Calculated properties

MnNi7 in P-6m2
functional: PET-OMat-S (machine-learned potential)
V/N: 11.1 Å³ per atom

NbSi$_2$ (niobium disilicide) in #63
functional: hybrid DFT (HSE06)
V/N: 14.8 Å³ per atom
observed: NbSi2 (P6222): volume = 14.60 Å³/atom (diffraction)

intermetallic RbHg$_4$Bi$_3$ in #123
functional: DFT (r2SCAN)
V/N: 33.1 Å³ per atom

intermetallic WCuNi$_6$ in #123
functional: EAM (force field)
V/N: 11.4 Å³ per atom